DFT results

When Th₂OsSi₃ in #191 is calculated with r2SCAN, the bulk elastic modulus is 137 GPa.
When Na₄NpO₅ in #87 is calculated with PBE, the largest atomic magnetic moment is 0.95 Bohr magnetons, the volume magnetization μ0M is 0.00 T and the ferromagnetic stabilization energy relative to the lowest competing magnetic order is -2 meV per magnetic atom.
We ran PBE on Li₃FeS₄ in #121 and found that its formation energy is -0.72 eV/atom.
When CsFeO₂ in #122 (transition: Néel) is calculated with r2SCAN+rVV10 fit to orders, Monte Carlo, the Néel temperature TN from a fit to the energies of magnetic orderings is 1207 K.
When CuScS₂ in #1 is calculated with r2SCAN, the formation energy is -1.47 eV/atom.
When Na₂CoO₃ in #36 is calculated with PBE, the largest atomic magnetic moment is 2.46 Bohr magnetons, the volume magnetization μ0M is 0.00 T and the ferromagnetic stabilization energy relative to the lowest competing magnetic order is -169 meV per magnetic atom.
We ran r2SCAN+U+rVV10 on K3Fe8F24 in Cmmm and found that its formation energy is -2.67 eV/atom.
When RbPt₄Si₄ in #87 is calculated with r2SCAN, the cell volume per atom is 18.4 Å³ per atom.
When Li₅Zn₆Sc₃S₁₃ in #156 is calculated with r2SCAN, the cell volume per atom is 18.3 Å³ per atom.
We ran r2SCAN+rVV10 on Ra3IBr5 in Amm2 and found that its theoretical electronic band gap is 4.12 eV.
When Cs₂TlBiBr₆ in #148 is calculated with r2SCAN+rVV10, the magnetic moment is 0.00 μB per atom.
When YHfCu₂In in #136 is calculated with r2SCAN, the magnetic moment is 0.00 μB per atom.
We ran r2SCAN on Mg5In in R3 and found that its magnetic moment is 0.00 μB per atom.
When full-Heusler MnCo₂As is calculated with r2SCAN, the largest atomic magnetic moment is 3.43 Bohr magnetons, the volume magnetization μ0M is 1.48 T, the abs((N_↑ − N_↓)/(N_↑ + N_↓)) at EF is 100 % and the ferromagnetic stabilization energy relative to the lowest competing magnetic order is 224 meV per magnetic atom.
When CaNi₃O₆ in #63 is calculated with r2SCAN+rVV10, the cell volume per atom is 11.2 Å³ per atom.
When Na₃ZrF₆ in #12 is calculated with r2SCAN, the formation energy is -3.23 eV/atom.
We ran the RPA on the volume (on PBEsol's orbitals) on KInAt₄ in #121 and found that its V_RPA is 49.77 Å³ per atom.
We ran HSE06+D3 on Na₂PdO₃ in #12 and found that its theoretical electronic band gap is 2.92 eV.
When CsSnBr₂Cl in #62 is calculated with HSE06, the theoretical electronic band gap is 1.29 eV. As measured, CsSnBr2Cl (alloy, Pm-3m) has a band gap of 2.1 eV (diffuse reflectance).
We ran r2SCANh on BaBe2N2 in I4/mcm and found that its magnetic moment is 0.00 μB per atom.
We ran G0W0 with spin-orbit coupling on KAuF4 in I4/mcm and found that its theoretical electronic band gap is 6.82 eV.
We ran r2SCAN+rVV10 on TlBi2CuTe4 in Cmc21 and found that its magnetic moment is 0.00 μB per atom.
We ran r2SCAN+rVV10 on NaLaS₂ in #166 and found that its formation energy is -2.11 eV/atom.
When Na₅LiSb₂ in #187 (gap: HSE06, wavelength: 808, thickness: 500) is calculated with r2SCAN with independent particles and HSE06's gap, at long wavelengths, the long-wavelength refractive index (IPA) is 2.71 and the zero-frequency birefringence at the independent-particle level is 0.019.
When Mg₅Be₂B₁₂ in #191 is calculated with PBE, the formation energy is -0.08 eV/atom.
When Dy₆O₈(O₂) in #12 is calculated with r2SCAN, the ρ is 8.90 g/cm3 and the energy above the lowest-energy combination of other phases is 54 meV per atom.
We ran PBEsol on EuAc₃O₄S₂ in #156 and found that its theoretical non-4f bandgap Eg (Hubbard-I limit) is 3.0 eV.
We ran r2SCAN on BaMnPdAs₂ in #123 and found that its ρ is 6.46 g/cm3, its energy above the lowest-energy combination of other phases is 29 meV per atom, its cohesive energy Ec is 3.91 eV/atom and its electronic DOS g(EF) is 0.32 per eV per atom.
We ran r2SCAN on alpha-VIr in Cmmm (remark: the magnetic order is undecided) and found that its magnetic moment is 0.00 μB per atom.
We ran r2SCAN on Li4ZrS4 in C2/m (remark: the crystal is unstable) and found that its energy released on O₂ uptake is 5.72 eV per molecule.
We ran r2SCAN on Ca2YN2 in P-3m1 and found that its formation energy is -1.31 eV/atom.
When FeWN2 in P63/mmc (wavelength: 633, thickness: 10) is calculated with r2SCAN, the b* color value (+ yellow, − blue) is -4, the CIELAB chroma is 4, the planar-surface αs is 62 %, the T_vis (daylight, 10 nm thick film) is 49 %, the hyperbolic bandwidth is 0.48 eV and the reflectance contrast between polarisations at 633 nm is 14 points.